Computed values

Crystal & Space group & System & Method & Remark & Result & expt. \\
\hline
Ga$_{2}$S$_{5}$Sr$_{2}$ & Pbca & - & r2SCAN & - & mean phonon frequency (Sr) 106 cm-1; mean phonon frequency (Ga) 183 cm-1; mean phonon frequency (S) 238 cm-1 & - \\
MgC$_{2}$O$_{4}$·2H$_{2}$O & Fddd & - & r2SCAN and r2SCAN+rVV10 & has imaginary modes & electronic permittivity 2.27; refractive index 1.51; birefringence 0.192; reflectance below the gap 0.041; electronic polarisability 8.94 Å³ per formula unit; highest polar longitudinal frequency 3606 cm-1 & - \\
Mg2In2SeS4 & P-3m1 & at 600 K & r2SCAN+rVV10 & - & lattice thermal conductivity (a) 4.0 W/(m K); lattice thermal conductivity (b) 4.0 W/(m K) & - \\
MgZrN2 & Pnma & - & r2SCAN & - & rms displacement at 298 K (N, a) 0.073 Å; rms displacement at 298 K (N, b) 0.065 Å; rms displacement at 298 K (N, c) 0.073 Å & - \\
CsH2PO4 & P21/m & - & r2SCAN & has imaginary modes; without LO-TO splitting & highest zone-center phonon 2949 cm⁻¹ & CsH2PO4 (P21): highest zone-centre phonon 2680 cm⁻¹ (80 K, Raman) \\
As$_{2}$Ca$_{2}$Zn & Cmc2$_{1}$ & at 300 K & r2SCAN & - & median speed (heat carriers along the best direction) 2.1 km/s; median lifetime (heat carriers along the best direction) 7.6 ps & - \\
La(HCO$_{2}$)$_{3}$ & R3m & - & r2SCAN & - & largest shear thickness coupling k2 4.7 %; largest clamped film e31f 0.41 C/m²; largest harvesting figure 2.2 GPa & - \\
Mg$_{2}$O$_{5}$Te & C2/c & at 300 K & r2SCAN & - & frequency below which heat is carried in 100 nm grains (50%) 102 cm-1; frequency below which heat is carried in 100 nm grains (90%) 296 cm-1 & - \\
AgF$_{6}$MgRh & P$\bar{3}$1c & at 600 K & r2SCAN & - & lattice thermal conductivity within one 100 nm grain (a) 1.4 W/(m K); lattice thermal conductivity within one 100 nm grain (b) 1.4 W/(m K); lattice thermal conductivity within one 100 nm grain (c) 0.60 W/(m K) & - \\
GeNi$_{2}$Si & P2$_{1}$/m & - & r2SCAN & - & plasma energy 5.3 eV; root mean square Fermi speed 0.71 ×10⁶ m/s; coupling weighted logarithmic mean phonon energy 20 meV; coupling weighted root mean square phonon energy 25 meV; lambda times mean square phonon energy 140 meV²; phonon energy below which half of lambda lies 20 meV & - \\
AuLaSeSrTe$_{2}$ & Cmcm & - & r2SCAN+rVV10 and r2SCAN & - & strongest infrared line 126 cm-1; strongest infrared line's intensity 336 km/mol; total infrared intensity 1188 km/mol; highest polar longitudinal frequency 176 cm-1 & - \\
parkerite-type Bi$_{2}$Pd$_{3}$Se$_{2}$ & - & holes in the valence band & HSE06 with spin–orbit coupling & - & Seebeck coefficient at 600 K (doping 1e+18 per cm³) -8 μV/K; Seebeck coefficient at 600 K (doping 1e+19 per cm³) -8 μV/K; Seebeck coefficient at 600 K (doping 1e+20 per cm³) -8 μV/K; Seebeck coefficient at 600 K (doping 1e+21 per cm³) -13 μV/K & - \\
CrLaSe$_{3}$ & Pnma & at 600 K & r2SCAN & - & frequency below which heat is carried in 100 nm grains (50%) 63 cm-1; frequency below which heat is carried in 100 nm grains (90%) 125 cm-1 & - \\
MgSSeZn & P3m1 & holes in the valence band & HSE06 with spin–orbit coupling & - & Seebeck coefficient at 600 K (doping 1e+18 per cm³) 627 μV/K; Seebeck coefficient at 600 K (doping 1e+19 per cm³) 430 μV/K; Seebeck coefficient at 600 K (doping 1e+20 per cm³) 245 μV/K; Seebeck coefficient at 600 K (doping 1e+21 per cm³) 108 μV/K & - \\
CuNaO$_{2}$ & C2/m & at 600 K & r2SCAN & - & lattice thermal conductivity (a) 2.7 W/(m K); lattice thermal conductivity (b) 18 W/(m K); lattice thermal conductivity (c) 3.4 W/(m K) & - \\
Mg4P6N12Se & I-43m & - & r2SCAN & signs depend on the cell's orientation & ions' part of the Pockels coefficient (r41) -0.11 pm/V & - \\
S$_{3}$SeZn$_{4}$ & P$\bar{4}$3m & - & r2SCAN & - & rms displacement along one axis at 298 K (Zn) 0.104 Å; rms displacement along one axis at 298 K (Se) 0.090 Å; rms displacement along one axis at 298 K (S) 0.091 Å & - \\
CrF$_{2}$O$_{2}$ & P2$_{1}$/c & - & r2SCAN+rVV10 and r2SCAN & - & strongest infrared line 654 cm-1; strongest infrared line's intensity 315 km/mol; total infrared intensity 1427 km/mol; highest polar longitudinal frequency 1113 cm-1 & - \\
rhombohedral Sb$_{2}$Se$_{3}$ & R$\bar{3}$m & - & r2SCAN+rVV10 & - & rms displacement at 298 K (Sb, c) 0.152 Å; rms displacement at 298 K (Sb, perpendicular to c) 0.114 Å; rms displacement at 298 K (Se, c) 0.116 Å; rms displacement at 298 K (Se, perpendicular to c) 0.112 Å & - \\
Ga$_{2}$NiO$_{4}$ & Imma & at 600 K & r2SCAN+U & - & lattice thermal conductivity within one 100 nm grain (a) 7.8 W/(m K); lattice thermal conductivity within one 100 nm grain (b) 8.5 W/(m K); lattice thermal conductivity within one 100 nm grain (c) 8.1 W/(m K) & - \\
AuMgO$_{2}$ & Cmmm & conduction-band electrons & HSE06 with spin–orbit coupling & - & Seebeck coefficient at 300 K (doping 1e+18 per cm³) -705 μV/K; Seebeck coefficient at 300 K (doping 1e+19 per cm³) -521 μV/K; Seebeck coefficient at 300 K (doping 1e+20 per cm³) -324 μV/K; Seebeck coefficient at 300 K (doping 1e+21 per cm³) -134 μV/K & - \\
AlCaO$_{6}$ScSi & C2 & conduction-band electrons & r2SCAN with spin–orbit coupling & - & Seebeck coefficient at 300 K (doping 1e+18 per cm³) -727 μV/K; Seebeck coefficient at 300 K (doping 1e+19 per cm³) -528 μV/K; Seebeck coefficient at 300 K (doping 1e+20 per cm³) -331 μV/K; Seebeck coefficient at 300 K (doping 1e+21 per cm³) -139 μV/K & - \\
BaO$_{3}$Pd & P6$_{3}$mc & conduction-band electrons & r2SCAN with spin–orbit coupling & - & Seebeck coefficient at 600 K (doping 1e+18 per cm³) -814 μV/K; Seebeck coefficient at 600 K (doping 1e+19 per cm³) -615 μV/K; Seebeck coefficient at 600 K (doping 1e+20 per cm³) -417 μV/K; Seebeck coefficient at 600 K (doping 1e+21 per cm³) -222 μV/K & - \\
Ba$_{2}$BrHO & P3m1 & - & r2SCAN+rVV10 & - & rms displacement along one axis at 298 K (Ba) 0.105 Å; rms displacement along one axis at 298 K (O) 0.119 Å; rms displacement along one axis at 298 K (H) 0.173 Å; rms displacement along one axis at 298 K (Br) 0.129 Å & - \\
BrCsO$_{3}$ & R3m & - & r2SCAN & signs depend on the cell's orientation & ions' part of the Pockels coefficient (r33) -0.79 pm/V; ions' part of the Pockels coefficient (r51) 1.05 pm/V; ions' part of the Pockels coefficient (r13) 0.92 pm/V; ions' part of the Pockels coefficient (r22) -0.54 pm/V & - \\
K$_{3}$P$_{2}$Sc & Ibam & - & r2SCAN+rVV10 & without LO-TO splitting & highest zone-center phonon 342 cm⁻¹ & - \\
As$_{2}$BaSr & P$\bar{6}$2m & - & r2SCAN+rVV10 & - & rms displacement along one axis at 0 K (Ba) 0.039 Å; rms displacement along one axis at 0 K (Sr) 0.046 Å; rms displacement along one axis at 0 K (As) 0.047 Å & - \\
BiCu$_{2}$F$_{6}$ & C2/m & - & r2SCAN & - & formation energy -1.98 eV per atom & - \\
stannite Cu$_{2}$MgSe$_{4}$Sn & - & - & r2SCAN with spin–orbit coupling & The undoped crystal's own electrons and holes change the coefficient by 10 μV/K or more up to 10¹⁸ per cm³ at 300 K, up to 10¹⁹ at 600 K and up to 10²⁰ at 900 K, and the second set's often at heavier doping and lower temperature too. Those values, of which some even have their sign reversed, hang on the gap, and on giving electrons and holes the same relaxation time. r2SCAN usually makes a gap too narrow. HSE06 gives these bands a gap of 0.91 eV & undoped Seebeck coefficient with scattering by density of states (300 K) -278 μV/K; undoped Seebeck coefficient with scattering by density of states (600 K) -128 μV/K; undoped Seebeck coefficient with scattering by density of states (900 K) -86 μV/K & - \\
Ca$_{3}$O$_{6}$Te & R$\bar{3}$ & - & r2SCAN & - & vibrational free energy (50 K) 66 meV/atom; vibrational free energy (100 K) 65 meV/atom; vibrational free energy (200 K) 57 meV/atom; vibrational free energy (298 K) 42 meV/atom; vibrational free energy (600 K) -40 meV/atom; vibrational free energy (1000 K) -205 meV/atom & - \\
SrCuF4 & Cmc21 & - & r2SCAN and HSE06 & - & static dielectric constant 8.2 & - \\
C$_{10}$H$_{8}$Cl$_{2}$MnN$_{2}$ & Pban & - & r2SCAN+rVV10 & - & mean on site force constant (N) 621 N/m; mean on site force constant (H) 230 N/m; mean on site force constant (Mn) 97 N/m; mean on site force constant (C) 800 N/m; mean on site force constant (Cl) 58 N/m & - \\